DFT results

Calculations on the (001) surface of rock-salt HfN [Fm-3m] (11.3 Å film) with PBEsol yield a work function of 2.36 eV. Measurements on HfN (Fm-3m) find a work function of 3.7 eV.
Calculations on a nanosheet of monoclinic ordered Hf₀.₅Ti₀.₅SeTe [Pm] (1 monolayer) with r2SCAN+D3(BJ) yield a heat of formation of -1.07 eV per atom.
Calculations on monoclinic ordered W₀.₅Mo₀.₅O₃ [P2₁] with HSE03 yield a calculated band-gap energy of 2.16 eV.
With optB88-vdW, we obtain for a neutral Ru vacancy (site 2 of 3) in Ru3Ir5 [Amm2] (32-atom cell, Ir-rich) (remark: doubtful: it includes the strain energy of another functional's geometry) a defect formation energy of 1.51 eV.
With PBEsol, we obtain for monoclinic ordered Al₀.₅In₀.₅BN₂ [Cm] (remark: doubtful: the cell and its end members may not have kept one structure) a ΔE_mix vs. Cm AlBN₂ and Cm InBN₂ of 27.71 meV per atom.
With r2SCAN, we obtain for a neutral Ir-site vacancy in skutterudite IrSb₃ (antimony-rich, 32 atoms/cell) (remark: doubtful) a defect formation energy of 1.78 eV.
Calculations on ferroelectric orthorhombic HfO₂ (100) (film 7.8 angstroms in thickness) with AM05 yield a conduction band minimum below the vacuum level of 2.90 eV. Experimentally, HfO2 (phase not stated) has an electron affinity of 2.5 eV.
With LAK, we obtain for 6R-CaGe₂ (112̄0) (film 4.0 angstroms in thickness) a work function of 3.86 eV.
Calculations on a neutral Tl-site vacancy in a sheet of Tl₂O (36-site supercell) with HSE06 yield a calculated largest gap near E_F of 1.194 eV and a maximum local spin moment of 0.061 μB.
With r2SCAN, we obtain for monoclinic LiNbO₃ (001) [C2/c] (film 19.6 angstroms in thickness) an IP of 6.47 eV.
Calculations on a neutral Y-site vacancy in orthorhombic LaYAl₂O₆ [Imm2] (40-atom host supercell, chemical potentials taken from the elemental phases) with r2SCAN yield a defect formation energy of 13.15 eV.
Calculations on hexagonal ScCd₃ (0001) [P6₃/mmc] (film 9.8 angstroms in thickness) with optB88-vdW yield a calculated band-gap energy of 0.00 eV.
Calculations on tetragonal Ta₂W₂Mo [I4mm] with PBEsol yield a D(E) averaged from about 0.2 eV below to about 0.2 eV above E_F of 0.513 states/eV per atom.
With PBE, we obtain for a nanosheet of ordered PtS₀.₂₅Se₁.₇₅ (remark: doubtful) an IP of 5.68 eV.
Calculations on orthorhombic SrBiO₂Cl (100) [Cmcm] (film 8.5 angstroms in thickness) with r2SCAN yield a mean nearest-neighbor separation of 2.390 Å, a distance between the top and bottom atomic planes of the slab of 8.530 Å and a minimum nearest-neighbour distance of 2.062 Å.
With LDA, we obtain for a Bi-for-S substitution (site 1 of 2) in monoclinic ZnPS₃ [C2/m] (1 out of 18) (remark: doubtful) a total magnetization of the cell of 0.000 μB and a maximum local spin moment of 0.000 μB.
With PBE+D3(BJ), we obtain for a sheet of WMoS4 [C2/m] (1 layer) a conduction band minimum below the vacuum level of 3.98 eV.
Calculations on V₂AlC MAX phase (101̄0) [P6₃/mmc] (film 7.5 angstroms in thickness) with PBEsol yield a specific surface energy of 3.40 J m⁻².
Calculations on orthorhombic CoNiSi₄ (100) [Pmmn] (film 5.6 angstroms in thickness) with LDA (remark: doubtful: it includes the strain energy of another functional's geometry) yield a specific surface energy of 2.06 J m⁻².
Calculations on tetragonal HfScN₂ [P4/mmm] with PBE yield a D(E) averaged from about 0.4 eV below to about 0.4 eV above E_F of 0.203 states/eV per atom.
With rev-vdW-DF2, we obtain for a neutral Te-site vacancy (next to 3 Sc) in trigonal ScGe₂SbTe₅ [P3m1] (36-site supercell) an average outward displacement of the defect's nearest neighbors of 0.117 Å and a largest atomic shift in the host crystal of 0.193 Å.
Calculations on a slab model of the (112̄0) surface of YB₂ (~12 Å thick, outermost Y replaced by Hf) with r2SCAN yield a D(E) averaged from about 0.2 eV below to about 0.2 eV above E_F of 0.432 states/eV per atom.
Calculations on monoclinic ordered In₀.₇₅Ga₀.₂₅N [Pm] with PBE+D3 yield a calculated energy gap between occupied and unoccupied states of 0.130 eV.
With r2SCAN, we obtain for tetragonal SrPd₂P₂ [I4/mmm] an atomic volume of 17.7 Å^3/atom. In the lab, SrPd2P2 (I4/mmm) shows a volume of 17.48 Å³/atom (diffraction).
Calculations on rhombohedral YGaAl₂O₆ [R32] with HSE06@PBE yield a calculated band-gap energy of 4.40 eV.
Calculations on orthorhombic Ga₃AsSb₂ (010) [Imm2] (film 12.7 angstroms in thickness) with r2SCAN yield a specific surface energy of 0.56 J m⁻².
Calculations on orthorhombic ordered Ge₀.₅Si₀.₅O₂ (110) [C222₁] (film 10.2 angstroms in thickness) with vdW-DF-cx (remark: doubtful: a label or description may not fit the structure that was computed) yield a conduction band minimum below the vacuum level of 4.63 eV.
Calculations on AlGa3Sb3Bi [Pmm2] with PET-MAD-S 1.6 (machine-learned potential) yield a B_0 of 47 GPa.
With PBE, we obtain for monoclinic ordered NiGe₀.₅Si₀.₅ (010) [P2₁/m] (film 5.1 angstroms in thickness) a work function of 4.50 eV.
Calculations on Cl substituting for C in TiNbCN [R3m] (14.3% Cl) with r2SCAN yield a D(E) averaged from about 0.4 eV below to about 0.4 eV above E_F of 0.403 states/eV per atom.
With LDA+U, we obtain for 3R-CuInO₂ (112̄0) (film 8.4 angstroms in thickness) a conduction band minimum below the vacuum level of 4.82 eV.
With LDA, we obtain for a Fe-for-Mg substitution in tetragonal MgO [P4₂/mnm] (1 out of 16) a calculated largest gap near E_F of 1.300 eV and a calculated energy gap between occupied and unoccupied states of 0.000 eV. Experimentally, undoped MgO (Fm-3m) has a band gap of 7.7 eV (approximate).